Compound, Symmetry, System, Functional, Remark, Result, experimental value
Mn3Pt, Pm-3m, under biaxial strain of +3% in the (110) plane, WC, -, density of states within about 0.2 eV of the Fermi energy 1.270 states/eV per atom; mean magnitude of the group velocity on the Fermi surface 3.372 10⁵ m/s; DOS spin polarization near E_F 15.67 %; largest atomic spin magnetic moment 0.776 μ_B, "Mn3Pt (Pm-3m): ordered moment = 3 μB (for Mn, give or take 0.3, at 77 K, by neutron diffraction, on a powder)"
BaSn2N2, R-3m, -, r²SCANh, -, theoretical minimum direct band gap 0.686 eV, -
FeSi2, P4/mmm, -, HSEsol, -, lowest optical phonon frequency at Γ (imaginary shown as negative) 236.3 1/cm, -
manganese(II) oxide, P63mc, keeping the CdO lattice, r²SCAN, without LO-TO splitting, highest Γ-point phonon frequency 379 1/cm, "unstrained MnO (Fm-3m): highest zone-centre phonon = 267 cm⁻¹ (295 K, infrared reflectivity)"